According to PBE+D3(BJ), ordered GaTe0.25Se0.25S0.5 (space group P3m1) (+0.8% biaxial strain in the (0001) plane) (remark: without LO-TO splitting) has a highest optical phonon frequency at Γ of 322 cm^-1.
According to PET-OMat-S (machine-learned potential), WPtSi (space group Pnma) (remark: without LO-TO splitting) has a highest optical phonon frequency at Γ of 426 cm^-1.
At the PBEsol level, zinc-blende GaP (space group F-43m) (remark: without LO-TO splitting) shows a highest optical phonon frequency at Γ of 358 cm^-1. Measurements on it find a highest zone-centre phonon of 367 cm⁻¹ (zinc blende, Raman spectroscopy).
At the PBEsol level, Sn3SSe2 (space group P-3m1) (remark: without LO-TO splitting) shows a highest optical phonon frequency at Γ of 200 cm^-1.
At the rVV10 level, α-SnO (space group P4/nmm) (-1% biaxial strain in the (001) plane) (remark: without LO-TO splitting) shows a highest optical phonon frequency at Γ of 446 cm^-1.
At the MACE-MPA-0 (machine-learned potential) level, LaTiAl2O6 (space group R32) (on the lattice of LaYAl2O6) (remark: without LO-TO splitting) shows a highest optical phonon frequency at Γ of 722 cm^-1.
At the r2SCAN level, CsCl-type PdLi (space group Pm-3m) (+2% biaxial strain in the (001) plane) (remark: without LO-TO splitting) shows a highest optical phonon frequency at Γ of 378 cm^-1.
According to MACE-MPA-0 (machine-learned potential), ZrTe (space group P-6m2) (remark: without LO-TO splitting) has a highest optical phonon frequency at Γ of 189 cm^-1.
According to r2SCAN, α-LiAlO2 (-1.5% uniaxial strain along [0001], other dimensions held) (remark: without LO-TO splitting) has a highest optical phonon frequency at Γ of 736 cm^-1.
According to PET-MAD-S 1.6+D3(BJ) (machine-learned potential), Pt3S2Se4 (space group C2/m) (-2.4% biaxial strain in the (001) plane) (remark: without LO-TO splitting) has a highest optical phonon frequency at Γ of 324 cm^-1.
At the vdW-DF2 level, Mg2PI (space group R3m) (remark: without LO-TO splitting) shows a highest optical phonon frequency at Γ of 383 cm^-1.
At the r2SCAN+D4 level, CaCl2-type CaBr2 (space group Pnnm) (remark: without LO-TO splitting) shows a highest optical phonon frequency at Γ of 214 cm^-1.
According to PET-OMAD-S+D3(BJ) (machine-learned potential), ordered InSe0.5S0.5 (space group R3m) (remark: without LO-TO splitting) has a highest optical phonon frequency at Γ of 269 cm^-1.
According to PBEsol, Cd3SeTe2 (space group Imm2) (remark: without LO-TO splitting) has a highest optical phonon frequency at Γ of 181 cm^-1.
At the Stillinger-Weber (force field) level, Hg4S3Te (space group Cm) (remark: without LO-TO splitting) shows a highest optical phonon frequency at Γ of 340 cm^-1.
At the LDA level, B2 RuAl (space group Pm-3m) (at 4 GPa) (remark: without LO-TO splitting) shows a highest optical phonon frequency at Γ of 336 cm^-1.
According to PBE, hexagonal close-packed Pd (remark: without LO-TO splitting) has a highest optical phonon frequency at Γ of 207 cm^-1.
According to r2SCAN, TiIn (space group P4/mmm) (remark: without LO-TO splitting) has a highest optical phonon frequency at Γ of 236 cm^-1.
According to MACE-MPA-0 (machine-learned potential), hexagonal close-packed Y (remark: without LO-TO splitting) has a highest optical phonon frequency at Γ of 105 cm^-1.
According to PBE, pyrite-type RuTe2 (+1% biaxial strain in the (001) plane) (remark: without LO-TO splitting) has a highest optical phonon frequency at Γ of 219 cm^-1. When unstrained RuTe2 (Pa-3) is measured, the highest zone-centre phonon is 247 cm⁻¹ (single crystal, 80 K, far-infrared reflectance peak).
According to non-SCC DFTB (tight binding), SiO2 (space group P6222) (+0.5% uniaxial strain along [0001]) (remark: without LO-TO splitting) has a highest optical phonon frequency at Γ of 1211 cm^-1. Experiment gives unstrained SiO2 (rutile (stishovite), P42/mnm) a highest zone-centre phonon of 967 cm⁻¹ (Raman scattering).
At the PBEsol level, Ge5Si (space group Imm2) (-1% uniaxial strain along [100]) (remark: without LO-TO splitting) shows a highest optical phonon frequency at Γ of 391 cm^-1.
At the MACE-MPA-0 (machine-learned potential) level, Ba2CrSi2O8 (space group P4bm) (remark: without LO-TO splitting) shows a highest optical phonon frequency at Γ of 959 cm^-1.
At the LDA level, a sheet of MoS2 (+0.8% uniaxial strain in its plane, at right angles to a shortest lattice vector) (remark: without LO-TO splitting) shows a highest optical phonon frequency at Γ of 475 cm^-1.